Calculated properties

crystal	space group	case	theory	volume per atom [A^3/atom]	lab value
tetragonal InAlPt	P4/mmm	superlattice, 2/2 stacking	DFT-PBEsol	19.3	-
tetragonal AgPdBaSb₂	P4/nmm	-	DFT-r2SCAN	25.7	-
rhombohedral PtV₄	R3̄m	-	DFT-r2SCAN	13.5	-
Pb3SnSe4	Pmm2	-	PET-OMAD-S (machine-learned potential)	28.0	-
tetragonal RuNb	P4/mmm	-	DFT-PBEsol	15.4	volume 15.88 Å³/atom (diffraction)
triclinic Sn₂Ir₂SeS	P1̄	superlattice, 4/4 stacking	DFT-HSE06	19.3	-
PdPtSi	P4/mmm	2 + 2 superlattice	PET-OMat-S (machine-learned potential)	15.7	-
ZnInPO	Pmc21	-	DFT-r2SCAN	17.8	-